Simulation summary

We ran hybrid DFT (HSE06) on ZnBaO$_2$ (space group No. 152) (-1% uniaxial strain along [0001]) and found that its lattice parameter along the a axis is 5.913 angstrom, its c-axis lattice parameter is 6.665 angstrom, its density is 5.793 g/cc, its nearest-neighbor distance averaged over all atoms is 2.113 angstrom, its distance from zinc to the closest atom in its first coordination shell is 1.935 angstrom and its distance from zinc to the furthest atom in its first coordination sphere is 2.028 angstrom. When unstrained ZnBaO2 (P3121) is measured, a = 5.927, c = 6.707 Å (diffraction).
When Ni$_3$YB$_2$ (space group No. 191) (on the lattice of YRh3B2) is calculated with DFT (r2SCAN), the density of states within about 0.2 eV of the Fermi energy is 0.612 states/eV per atom, the Voigt–Reuss–Hill shear modulus is 56.91 GPa, the VRH Young's modulus is 139.1 GPa, the C$_{11}$ is 143.2 GPa, the C$_{12}$ is 34.97 GPa and the C$_{13}$ is 60.44 GPa.
When Ga$_2$Ag$_3$Ti$_5$ (space group No. 156) is calculated with DFT (PBEsol), the volume is 16 Å3/atom.
We ran GFN1-xTB (tight binding) on Nb8Au (space group I4/mmm) (-1% biaxial strain in the (001) plane) and found that its volume is 18 Å3/atom.
When Co$_6$FeV (space group No. 187) is calculated with WC (remark: doubtful), the density of states within about 0.2 eV of the Fermi energy is 1.196 states/eV per atom, the spin polarisation of the electronic states near the Fermi level is -30.12 % and the largest single-site spin moment (m$_{max}$) is 2.183 μB.
We ran DFT (PBEsol) on wurtzite GeC (space group P63mc) (-0.75% biaxial strain in the (0001) plane) and found that its wavenumber of the lowest-lying optical phonon at the Brillouin zone centre (negative if imaginary) is 150.4 cm^-1, its mean clamped-ion dielectric constant is 7.884, its mean long-wavelength refractive index is 2.808 and its birefringence (n$_e$ − n$_o$) is 0.082.
When La2Pd3CuIn4 (space group P-4m2) is calculated with DFT (PBEsol), the volume is 22 Å3/atom.
When Bi$_2$OS$_2$ (space group No. 129) is calculated with rev-vdW-DF2, the calculated minimum vertical band gap is 0.905 eV. In experiments on it, the optical gap is 0.99 eV (from a Tauc plot that assumes a direct transition, at an unstated temperature, by diffuse reflectance, on a powder).
We ran DFT (PBEsol) on Ba2MgS3 (space group P-3m1) and found that its volume is 26 Å3/atom.
We ran PET-MAD-S 1.6 (machine-learned potential) on PbCu$_6$ (space group No. 166) and found that its volume is 14 Å3/atom.
When Ba2PbSn2O7 (space group I4/mmm) (at 10 GPa) is calculated with DFT (r2SCAN), the calculated minimum vertical band gap is 3.919 eV.
We ran DFT (r2SCAN) on In$_3$Rh (space group No. 136) (at 6 GPa) and found that its lattice parameter along the a axis is 6.932 angstrom, its c-axis lattice parameter is 6.982 angstrom, its density is 8.857 g/cc, its nearest-neighbor distance averaged over all atoms is 2.617 angstrom, its distance from indium to the closest atom in its first coordination shell is 2.613 angstrom and its distance from indium to the furthest atom in its first coordination sphere is 2.722 angstrom. Measurements on In3Rh (P42/mnm) at ambient pressure find a = 6.983, c = 7.111 Å (single crystal, single-crystal XRD).